Calculated properties

Formula & Space group & System & Functional & Theoretical band gap [eV] & expt. \\
\hline
GaNiTa & F-43m, #216 & +2% equibiaxial strain in (001) & HSE06 & 0.29 & - \\
RuMg$_{3}$ & P6$_{3}$/mmc, #194 & - & HSE03 & 0.00 & - \\
FeSi-type RuSi & P213 & -1.5% uniaxial strain along [001] & HISS & 0.91 & unstrained RuSi (P213): band gap = 0.31 eV (activated resistivity) \\
ScGe$_{2}$ (scandium digermanide) & Cmcm, #63 & +3.6% uniaxial strain parallel to [001] & LDA (VWN) & 0.00 & unstrained ScGe2 (Cmcm): band gap = 0 eV (a metal, no gap) \\
geikielite (magnesium titanate) & R-3, #148 & -1.5% uniaxial strain parallel to [0001] & GLLB-SC & 5.95 & unstrained MgTiO3 (R-3): band gap = 3.7 eV (298 K) \\
ZnSc$_{2}$O$_{4}$ & R3m, #160 & at 8 GPa & SOGGA11 & 3.29 & - \\
cubic SnRuMn$_{2}$ & F-43m, #216 & -1.5% equibiaxial strain in (111) & HSE06 & 0.00 & - \\
Pd4PtAg4 & I4/mmm & +2% uniaxial strain along [001], other dimensions held & HSE06 & 0.00 & - \\